Compound & Symmetry & Case & Functional & Cell volume per atom [Å³ per atom] & measured \\
\hline
ZnHgS$_2$ & P$\bar{4}$m2 & - & PET-OMAD-S (machine-learned potential) & 22.0 & - \\
half-Heusler HfNiSn & F$\bar{4}$3m & at 4 GPa & PBEsol & 17.8 & HfNiSn (F-43m) at ambient pressure: volume 18.77 Å³/atom (diffraction) \\
rock-salt BaO & Fm$\bar{3}$m & - & r2SCAN & 21.3 & - \\
ZrWAlC & P$\bar{6}$m2 & - & PET-OMAD-S (machine-learned potential) & 14.7 & - \\
ScNi$_2$In & Fm$\bar{3}$m & - & LDA & 14.3 & - \\
MgHgS$_2$ & P$\bar{4}$m2 & - & r2SCAN & 24.2 & - \\
half-Heusler MgNiSb & - & - & PBEsol & 18.1 & - \\
HfVNbN$_3$ & I4mm & - & PBEsol & 10.4 & - \\
half-Heusler TiCoSb & - & at 4 GPa & LDA & 15.6 & - \\
B2 TiAl & Pm$\bar{3}$m & - & PBE & 16.2 & - \\
Cu & - & +2.25% biaxial strain in the (001) plane & MEAM (force field) & 11.9 & unstrained Cu (Fm-3m): volume 11.49 Å³/atom (180 K, diffraction) \\
rock-salt NbC & Fm-3m & - & PBE & 11.3 & volume 11.16 Å³/atom (diffraction) \\